Calculated properties

Task: estimate the PET-OMat-S (machine-learned potential) result for AsBGa2P2 (No. 119).
Answer: volume 18 Å³/atom

Measurements on unstrained InBi (P4/nmm) find a volume of 29.88 Å³/atom (diffraction).
Q: What does DFT-PBEsol give for indium monobismuthide (No. 129) ((100) in-plane biaxial strain of +3%)?
A: The volume is 30 Å³/atom.

Q: What does DFT-PBEsol give for FeHfHg4 (No. 216)?
A: The volume is 20 Å³/atom.

Task: estimate the MACE-MPA-0 (machine-learned potential) result for Al6As5Sb (No. 146).
Answer: volume 24 Å³/atom

Measurements on C16H12N2O8PtS4 (P-1) at ambient pressure find a volume of 11.49 Å³/atom (173 K, diffraction).
Q: What does HSE06+D3(BJ) give for C16H12N2O8PtS4 (P-1) (at 2 GPa) (remark: doubtful: the cell isn't fully relaxed)?
A: The volume is 10 Å³/atom.

Task: estimate the DFT-PBEsol result for BSe4Y5 (No. 87).
Answer: volume 22 Å³/atom

Task: estimate the DFT (LDA) result for Ba2MgSeO6 (Fm-3m) (-1.2% biaxial strain in the (001) plane).
Answer: volume 12 Å³/atom

Task: estimate the DFT-r2SCAN result for Co3GeTe4 (I-42m) (no spin).
Answer: volume 24 Å³/atom

Q: What does r²SCAN+D3(BJ) give for ScSb3S3Te3 (Pm)?
A: The volume is 29 Å³/atom.

In the lab, unstrained KTaO3 (Pm-3m) shows a volume of 12.69 Å³/atom (298 K, diffraction).
Q: What does r²SCAN-L give for KTaO3 (Pm-3m) (+0.5% biaxial strain in the (110) plane)?
A: The volume is 13 Å³/atom.

Task: estimate the DFT-HSE06 result for K5NaP2 (No. 156).
Answer: volume 34 Å³/atom

Task: estimate the r²SCAN+D3(BJ) result for GaInSe2 (No. 156).
Answer: volume 27 Å³/atom

Experimentally, C16H11N3 (P-1) at ambient pressure has a volume of 9.89 Å³/atom (293 K, diffraction).
Q: What does r²SCAN+D3(BJ) give for C16H11N3 (No. 2) (at p = 4 GPa) (remark: doubtful: the cell isn't fully relaxed)?
A: The volume is 8 Å³/atom.

Task: estimate the PET-OMAD-S (machine-learned potential) result for RuTa15 (No. 221) (at p = 5 GPa).
Answer: volume 17 Å³/atom

Task: estimate the rev-vdW-DF2 result for ZrOI2 (R3m).
Answer: volume 24 Å³/atom

Task: estimate the SevenNet-l3i5 (machine-learned potential) result for CuAgGeS3 (Cm) (-0.75% biaxial strain in the (001) plane).
Answer: volume 21 Å³/atom

Q: What does vdW-DF give for Sr2VNbO6 (C2/m) (spins ferromagnetic) (remark: doubtful)?
A: The volume is 13 Å³/atom.

Experiment gives unstrained VTe (P63/mmc) a volume of 20.61 Å³/atom (diffraction).
Task: estimate the DFT-PBEsol result for VTe (Cmcm) (+2.4% uniaxial strain along [100]).
Answer: volume 21 Å³/atom

Task: estimate the PET-OMAD-S (machine-learned potential) result for Ge3H3O6Sc (No. 160) (at p = 3 GPa).
Answer: volume 12 Å³/atom

Q: What does DFT-HSE06 give for Br6MgSbTl (No. 149)?
A: The volume is 36 Å³/atom.

Q: What does DFT-r2SCAN give for AgCo2RhSc4 (No. 166) (remark: doubtful: a missing or small moment may come from starting with too little spin, or none)?
A: The volume is 17 Å³/atom.

Task: estimate the rigid-ion Morse (force field) result for Mg2TiO4 (Imma) (-0.8% biaxial strain in the (010) plane).
Answer: volume 11 Å³/atom

Task: estimate the DFT-HSE06 result for Ag3NbSe2Te2 (No. 42).
Answer: volume 27 Å³/atom

Task: estimate the DFT-PBEsol result for Ni6SnSr2 (No. 12).
Answer: volume 16 Å³/atom